GGA-PBE predicts that HfZr$_{3}$Ti$_{2}$N$_{6}$ (space group Amm2) (-1.5% biaxial strain in the (001) plane) has a volume of 11.1 Å³/atom.
Experiment gives SnSe (Fm-3m) a volume of 27.27 Å³/atom (diffraction). GGA-PBE predicts that rock-salt SnSe (space group Fm-3m) has a volume of 27.8 Å³/atom.
r²SCAN predicts that HfTa$_{2}$MoC$_{4}$ (space group R3m) (+3% uniaxial strain along [1-100]) has a volume of 11.4 Å³/atom.
r²SCAN predicts that ZnTlScO$_{4}$ (space group R3m) has a volume of 13.2 Å³/atom.
In the lab, Ru (P63/mmc) shows a volume of 13.57 Å³/atom (diffraction). GFN1-xTB (tight binding) predicts that hcp elemental ruthenium (space group P6$_{3}$/mmc) has a volume of 14.1 Å³/atom.
Experiment gives unstrained TiCu (P4/nmm) a volume of 14.22 Å³/atom (diffraction). GGA-PBEsol gives γ-TiCu (space group P4/nmm) (-0.75% biaxial strain in the (110) plane) a volume of 13.7 Å³/atom.
GGA-PBEsol predicts that Ti2VMoN2 (space group Imm2) (-1% uniaxial strain along [010]) has a volume of 11.7 Å³/atom.
GGA-PBE gives Na$_{2}$SeO (space group P6$_{3}$mc) a volume of 19.7 Å³/atom.